Calculated properties

Calculations on HfC in P63mc (-1% biaxial strain in the (0001) plane) with PBE (remark: doubtful) yield a direction-averaged optical dielectric constant of 13.90. Calculations on Si in C2/m with r²SCAN yield a V/N of 21.0 Å³ per atom. In experiments on Si (Fd-3m), the volume is 20.02 Å³/atom (diffraction). With LDA, we obtain for ordered Ga$_{0.5}$Al$_{0.5}$N in P4/mmm (-3% uniaxial strain parallel to [001]) an energy difference ΔE with respect to the unstrained lattice of 8.663 meV per atom and a uniaxial stress (tension positive) of -11.15 GPa. With PBE, we obtain for HfSnS4 in Cmmm a largest Hf–ligand distance in the first coordination shell of 2.584 Å.